HSE06+D3(BJ) predicts that InSbSeTe₂ (#160) has a calculated electronic band gap of 0.5 eV. r2SCAN gives Fe₃Pd₃Mn₂ (#47) (+1.6% (001) biaxial strain) (remark: not the ground state) a calculated electronic band gap of 0.0 eV. HSE06 predicts that Lu₅BiSe₄ (#71) has a calculated electronic band gap of 0.0 eV. HSEsol gives Ti3C2Si (P63/mmc) (+3% biaxial strain in the (10-10) plane) a calculated electronic band gap of 0.0 eV. In experiments on unstrained Ti3C2Si (P63/mmc), the band gap is 0 eV (a metal, no gap).